AuBiCl4 (space group Cmmm), at 1.5 GPa / revPBE+D3(BJ) / volume: 27.1 Å³ per atom
SnGeSi₄O₁₂ (space group C2) / PBEsol / CBM effective mass: 0.74 m₀
brannerite-type ZnV₂O₆ (space group C2/m), -2.4% (001) biaxial strain / r2SCAN / volume: 10.9 Å³ per atom [experiment: unstrained ZnV2O6 (C2): volume = 11.07 Å³/atom (diffraction)]
Tb₂FeSi₂ (space group C2/m) / PBE / E_form: -0.69 eV per atom
ordered WS₀.₇₅SeTe₀.₂₅ (space group Cm), +1.6% strain applied along the [010] axis / rev-vdW-DF2 / volume: 20.5 Å³ per atom
hcp Ag (space group P6₃/mmc), -3% (0001) biaxial strain, out-of-plane dimension fixed / r2SCAN (remark: doubtful) / DOS near E_F (about ±0.2 eV): 0.271 states/eV per atom / E(ε) − E(0): 26.64 meV atom⁻¹
Y9Sc2InN12 (space group C2/m), +1% uniaxial strain along [001] / PBE / volume: 14.2 Å³ per atom
ordered AlAs₀.₅Sb₀.₅ (space group P3m1) / MACE-MPA-0 (machine-learned potential) / lowest zone-centre optic mode frequency (negative when imaginary): 64.24 cm^-1
Sr₂ZrPbO₆ (space group P4/mmm) / PBEsol / CBM effective mass: 0.30 m₀
ordered MoS₀.₅Te₁.₅ (space group P3m1) / optB88-vdW / E_form: -0.36 eV per atom
hexagonal BN, under uniaxial strain of -2.4% in the [1-100] direction, other dimensions fixed / LDA / E(ε) − E(0): 14.76 meV atom⁻¹ / uniaxial stress (tension positive): -22.80 GPa
Cd2BiCl (space group R3m) / PET-OMat-S (machine-learned potential) / volume: 37.2 Å³ per atom